DFT results

Within DFT (PBEsol), Ge3Sn3N8 (R-3m, No. 166) is found to have an electron effective mass of 0.13 m0.
Within rSCAN, SrAl2TiO6 (R32, No. 155) is found to have an electron effective mass of 1.51 m0.
GeSiO4 (Imm2, No. 44) was studied in DFT (r2SCAN), where its electron effective mass equals 0.59 m0.
A sheet of ZrPI (+1% biaxial strain in its plane) was studied in DFT (PBEsol), where its electron effective mass equals 0.60 m0.
Within PW91, Na2Mg2CS (P4mm, No. 99) (under biaxial strain of +1.5% in the (001) plane, other dimensions fixed) is found to have an electron effective mass of 0.18 m0.
Within DFT (PBE), YGa2Al3N6 (P3m1, No. 156) (under biaxial strain of +3% in the (11-20) plane, other dimensions fixed) is found to have an electron effective mass of 0.20 m0.
Within DFT (PBEsol), silver hexafluorosilicate (Fm-3m, No. 225) is found to have an electron effective mass of 0.47 m0.
Li8HfO6 (R-3) (+3% uniaxial strain along [0001]) was studied in GLLB-SC, where its electron effective mass equals 0.68 m0.
Within DFT (PBE), Tl2ZnZrS4 (C2/m) (remark: doubtful) is found to have an electron effective mass of 0.71 m0.
Within DFT (PBEsol), ScTaO4 (P-4m2) (at 10 GPa) is found to have an electron effective mass of 0.62 m0.
LiAuO (I4/mmm, No. 139) was studied in revPBE+D3(BJ)+U, where its electron effective mass equals 0.55 m0.
Sn2Ge2STe3 (Cm, No. 8) was studied in DFT (LDA), where its electron effective mass equals 0.35 m0.
YScTa2O8 (P2, No. 3) ((001) biaxial strain, ε = -1.6%) was studied in DFT (PBE) (remark: doubtful), where its electron effective mass equals 1.55 m0.
CdZn3Te4 (P3m1, No. 156) ((0001) biaxial strain, ε = -2.4%) was studied in DFT (LDA), where its electron effective mass equals 0.07 m0.
Within DFT (PBEsol), Mg2PbZn3Te6 (P3m1) is found to have an electron effective mass of 0.78 m0.
SnGeO4 (P2_1/c, No. 14) ((001) biaxial strain, ε = +3%) was studied in DFT (LDA), where its electron effective mass equals 0.15 m0.
Within PBEsol+D3, Mg2ZnO3 (P-3m1, No. 164) ((11-20) biaxial strain, ε = +0.5%) is found to have an electron effective mass of 0.30 m0.
Within DFT (PBEsol), ScAl3N4 (P-43m, No. 215) is found to have an electron effective mass of 0.68 m0.
Within r2SCAN+D4, InGaP2 (Cm) (-0.75% uniaxial strain along [100]) is found to have an electron effective mass of 0.11 m0. Measurements on InGaP2 (alloy, F-43m) find an electron mass of 0.092 m_e (film, optically detected cyclotron resonance).
AuAlS2 (P-3m1, No. 164) was studied in DFT (r2SCAN), where its electron effective mass equals 0.33 m0.
Mo4SeTe7 (P3m1, No. 156) ((0001) biaxial strain, ε = +0.5%) was studied in DFT (r2SCAN) (remark: doubtful), where its electron effective mass equals 0.79 m0.
Within MS2, InAlP2 (P-4m2) is found to have an electron effective mass of 0.34 m0.
Within DFT (PBE), TiRuTe (F-43m, No. 216) (under biaxial strain of +4.5% in the (111) plane, other dimensions fixed) is found to have an electron effective mass of 0.32 m0.
cadmium sulfide (P6_3mc, No. 186) was studied in WC, where its electron effective mass equals 0.11 m0. Measurements on CdS (phase not stated) find an electron mass of 0.2 m_e (isotropic).
Within rSCAN, lanthanum indate (P3m1, No. 156) is found to have an electron effective mass of 0.31 m0.
Within optB86b-vdW, Ge2Sc2Te5 (P-3m1, No. 164) (+3% strain along [1-100], no Poisson relaxation) (remark: doubtful) is found to have an electron effective mass of 0.43 m0.
An isolated sheet of SnPbSSe (in-plane strain: -0.75%, biaxial) was studied in GLLB-SC, where its electron effective mass equals 0.18 m0.
Within DFT (r2SCAN), LuAlGa2O6 (Cm) is found to have an electron effective mass of 0.35 m0.
Pb2TiSnO6 (P4mm, No. 99) ((110) biaxial strain, ε = +2.4%) was studied in DFT (PBEsol), where its electron effective mass equals 0.59 m0.
Rb3CsCl3I (Pm-3m, No. 221) (uniaxial [110] strain of -2%) was studied in DFT (LDA), where its electron effective mass equals 0.37 m0.
Within DFT (LDA), ScGaO3 (C2/c, No. 15) is found to have an electron effective mass of 0.45 m0.
Within r2SCAN+rVV10, GaBN2 (Aem2) is found to have an electron effective mass of 0.51 m0.